DFT results

Task: estimate the at 0 K, r2SCAN result for Li2TiO3 (space group Imm2).
Answer: largest component of the clamped Pockels tensor 32.48 pm/V, maximum clamped electro-optic figure of merit n³r 363.0 pm/V and clamped (n³r/ε)_max with ε along the field 11.43 pm/V

Q: What does r2SCAN meta-GGA give for PtCu3Be4 (space group Im-3m)?
A: The density is 8.63 g/cc, the formation energy with respect to competing phases is 53 meV atom⁻¹, the E_coh is 4.34 eV per atom and the total DOS at the Fermi energy is 0.28 per eV per atom.

Q: What does r2SCAN meta-GGA give for KSrHg2 (space group P4/mmm)?
A: The V/N is 34.0 A^3/atom.

Task: estimate the r2SCAN meta-GGA result for Heusler Ag2LiSn.
Answer: V/N 18.1 A^3/atom
In the lab, it shows a volume of 17.90 Å³/atom (293 K, diffraction).